Calculated properties

GW (G₀W₀@r2SCAN) gives a neutral Br vacancy in Li2PdBr6 in P-31m (27-atom cell) a calculated largest energy gap near the Fermi level of 2.084 eV and a calculated energy separation between the highest filled and lowest empty states of 2.084 eV. HSE06 hybrid DFT gives a neutral N vacancy (V$_{N}$) (site 4 of 4) in N$_8$Sc$_5$Y$_3$ in #10 (simulation box of 32 atoms) a calculated largest energy gap near the Fermi level of 0.702 eV and a calculated energy separation between the highest filled and lowest empty states of 0.000 eV. B3LYP gives Al substituting for Ga in hexagonal InGaO3 in P63/mmc (7.14% Al) a calculated largest energy gap near the Fermi level of 3.433 eV and a calculated energy separation between the highest filled and lowest empty states of 3.433 eV. As measured, undoped InGaO3 (β-Ga2O3 type, C2/m) has a band gap of 3.3 eV (approximate). B1WC gives Al substituting for In (Al$_{In}$) (site 1 of 3) in GaIn$_3$N$_5$Sc in #160 (1 out of 9) a calculated largest energy gap near the Fermi level of 1.638 eV and a calculated energy separation between the highest filled and lowest empty states of 1.638 eV. PBEsol0 gives Te substituting for Cl (site 3 of 4) in SrCl4 in P-1 (1 in 24) (remark: doubtful) a calculated largest energy gap near the Fermi level of 2.233 eV. HSE06 hybrid DFT gives S substituting for P (site 1 of 4) in Ga2PAs in Pm (1 in 8) a calculated largest energy gap near the Fermi level of 1.271 eV and a calculated energy separation between the highest filled and lowest empty states of 0.000 eV. Experimentally, undoped Ga2PAs (alloy, F-43m) has a band gap of 2.0 eV (300 K). DFT-LDA predicts that Al substituting for Si (Al$_{Si}$) (site 4 of 4) in C$_3$HfSi$_2$ in #156 (x_Al = 25%) (remark: doubtful) has a calculated largest energy gap near the Fermi level of 0.270 eV. PBE0 predicts that InAl2BP4 in C2 has a calculated largest energy gap near the Fermi level of 1.897 eV and a calculated energy separation between the highest filled and lowest empty states of 1.897 eV. DD-r2SCANH predicts that GeKTe$_3$ in #2 has a calculated largest energy gap near the Fermi level of 1.323 eV and a calculated energy separation between the highest filled and lowest empty states of 1.323 eV. vdW-DF-C09 predicts that a neutral S-on-Pb antisite (S$_{Pb}$) in CdPbS$_3$Sn in #156 (simulation box of 24 atoms) has a calculated largest energy gap near the Fermi level of 0.744 eV and a calculated energy separation between the highest filled and lowest empty states of 0.744 eV. rev-vdW-DF2 gives a neutral Ir-on-Zn antisite (Ir$_{Zn}$) in IrYZn$_4$ in #216 (simulation box of 24 atoms) a calculated largest energy gap near the Fermi level of 0.626 eV and a calculated energy separation between the highest filled and lowest empty states of 0.000 eV. TM gives BiO$_3$Sc in #2 a calculated largest energy gap near the Fermi level of 2.273 eV and a calculated energy separation between the highest filled and lowest empty states of 2.273 eV. DFT-LDA gives MgCuVO4 in Cmcm a calculated largest energy gap near the Fermi level of 1.358 eV and a calculated energy separation between the highest filled and lowest empty states of 1.358 eV. MN15 gives lithium oxide in #62 a calculated largest energy gap near the Fermi level of 9.312 eV and a calculated energy separation between the highest filled and lowest empty states of 9.312 eV. In experiments on Li2O (Fm-3m), the optical gap is 6.6 eV (optical absorption). HSE06 hybrid DFT gives neutral H in an interstitial position (H$_{i}$) in GaLa$_3$MnS$_7$ in #173 (simulation box of 24 atoms) (remark: not the ground state) a calculated largest energy gap near the Fermi level of 1.974 eV, a calculated energy separation between the highest filled and lowest empty states of 0.132 eV, a total spin magnetic moment of the cell of 9 μ_B and a maximum local spin moment of 4.307 μ_B. SCAN+rVV10 gives magnesium heptaboride in #12 a calculated largest energy gap near the Fermi level of 1.723 eV and a calculated energy separation between the highest filled and lowest empty states of 1.723 eV. When MgB7 (Imma) is measured, the band gap is 1.9 eV (single crystal, UV-vis spectroscopy).